HSE06 gives bismuth orthoniobate (P3_121, no. 152) a calculated least direct gap of 4.84 eV and a calculated band gap with spin-orbit coupling of 4.20 eV. In the lab, BiNbO4 (P-1) shows a band gap of 3.36 eV (powder, diffuse reflectance). In the lab, BiNbO4 (Pnna) shows an optical gap of 3.08 eV (at an unstated temperature, by diffuse reflectance, on a polycrystal).
r²SCAN+rVV10 predicts that BiAuSc2O6 (P1) has a calculated least direct gap of 1.44 eV.
HSE06 gives CsK4GeO3N2H3 (P1, no. 1) a calculated least direct gap of 3.95 eV.
r²SCAN predicts that In2Mg2BaN4 (P4/m, no. 83) has a calculated least direct gap of 1.33 eV.
HSE06 gives In2FeTe4 (P-3m1, no. 164) a calculated least direct gap of 0.97 eV.
HSE06 gives Zn4O2NF (I-4, no. 82) a calculated least direct gap of 2.16 eV.
HSE06 predicts that CrCaSb (P-62m, no. 189) has a calculated least direct gap of 0.70 eV.
HSE06 gives NiCdMg3Ca2S7 (R-3m, no. 166) a calculated least direct gap of 2.85 eV.
HSE06 gives CsMgB3F12 (R-3, no. 148) a calculated least direct gap of 9.83 eV.
r²SCAN predicts that InSc3LaN5 (P3, no. 143) has a calculated least direct gap of 0.17 eV.
HSE06 predicts that CmSeI (Pmmn, no. 59) has a calculated least direct gap of 3.08 eV.
HSE06 predicts that AlPO4 (C2/m) has a calculated least direct gap of 7.46 eV.
PBE0 predicts that Li4MnO6 (R3c, no. 161) has a calculated least direct gap of 4.20 eV and a density of 2.81 g/cm³.
HSE06 gives calcite-type scandium orthoborate a calculated least direct gap of 6.30 eV.
r²SCAN gives HfY2CaSe6 (C2, no. 5) a calculated least direct gap of 2.19 eV.
HSE06 predicts that GdBrF (P63mc) has a calculated least direct gap of 2.28 eV.
HSE06 predicts that VMg3O4 (Cmmm, no. 65) has a calculated least direct gap of 3.20 eV.
r²SCAN predicts that Ba2K2SCl4 (Pm, no. 6) has a calculated least direct gap of 2.49 eV.
r²SCANh gives VMgO2 (R-3m, no. 166) a calculated least direct gap of 3.35 eV and a density of 4.67 g/cm³.
r²SCAN+U+rVV10 gives TiNi2BiO6 (R-3, no. 148) a calculated least direct gap of 1.75 eV.
HSE06 predicts that SnMgSb2 (P-4m2, no. 115) has a calculated least direct gap of 0.30 eV and a calculated band gap with spin-orbit coupling of 0.08 eV.
HSE06 gives BeCN2 (P21/c) a calculated least direct gap of 3.07 eV.
r²SCAN+rVV10 predicts that LiCd2GaTe4 (I-42m) has a calculated least direct gap of 1.77 eV.
r²SCAN+U predicts that PtNi2O4 (P4_122, no. 91) has a calculated least direct gap of 1.98 eV.
r²SCAN+U predicts that CuVO2 (C2/m) has a calculated least direct gap of 1.03 eV.
HSE06 predicts that potassium silver trifluoride (Pnma, no. 62) has a calculated least direct gap of 2.09 eV.
HSE06 gives ZrScThP2ON (R3m, no. 160) a calculated least direct gap of 1.86 eV.
r²SCAN+U gives MgCu5O8 (I-4m2, no. 119) a calculated least direct gap of 0.98 eV.
HSE06 predicts that CsSbO2 (C2/c, no. 15) has a calculated least direct gap of 3.44 eV.
HSE06 predicts that Ba3NF3 (P21/m) has a calculated least direct gap of 2.62 eV.
r²SCAN+rVV10 predicts that ZrPb2O5 (P2_1/c, no. 14) has a calculated least direct gap of 1.82 eV.
HSE06 predicts that Mg4Te3S (Amm2, no. 38) has a calculated least direct gap of 2.54 eV and a calculated band gap with spin-orbit coupling of 2.39 eV.